Crystal	Symmetry	Case	Method	Remark	Result	experiment
Zn2SSe	Ima2	-	PBE	-	volume 22 Å³/atom	-
HfZrN2	R-3m	-2.25% biaxial strain in the (0001) plane	PBEsol	-	computed band gap 0.0 eV	-
ZnGaAlO4	Imma	+4.5% biaxial strain in the (100) plane	PET-OMat-S+D3(BJ) (machine-learned potential)	-	volume 11 Å³/atom	-
WMoS4	-	2D sheet, +0.75% biaxial strain in its plane	PBE	-	ionization energy 5.8 eV	-
beta-Y2Si2O7	C2/m	-1% biaxial strain in the (100) plane	r²SCAN	-	computed band gap 5.4 eV	-
PbHgSe2	R-3m	at 3 GPa	LAK	doubtful: the gap is so narrow that the bands may be crossed or inverted	computed band gap 0.1 eV	-
WMo2N3	P-3m1	-	vdW-DF-cx	-	density of states within about 0.4 eV of the Fermi level 0.461 states/eV per atom	-
GeTaVS6	-	2D sheet	LDA	-	computed band gap 0.3 eV	-
HfTiNb2O8	I-42m	-	LDA	-	net moment 0.1 μB/atom	-
MoCrO4	Cmmm	-	PBE	-	net moment 0.0 μB/atom	-
hcp nickel	P63/mmc	-	PBE	-	lowest optical phonon at the zone centre (negative if imaginary) 131.8 cm⁻¹	-
YAlO3	I4/mcm	-	LAK	-	mean electron mass 0.64 m_e	-
Zn3S2Te	P3m1	-1% biaxial strain in the (0001) plane	LDA	-	strain normal to the (0001) plane 0.636 %	-
CaPd2As2	I4/mmm	+3% biaxial strain in the (001) plane, other dimensions held	PBEsol	without LO-TO splitting	top optical phonon 206 cm-1	-
delafossite LuAgO2	R-3m	+0.5% uniaxial strain along [11-20]	PBEsol	-	static permittivity 11	-
CdI2-type platinum(IV) selenide	-	-	r²SCAN+rVV10	doubtful: it relaxed to a cell whose proportions differ from the given one's by over 8%	volume 21 Å³/atom	volume = 20.18 Å³/atom (diffraction)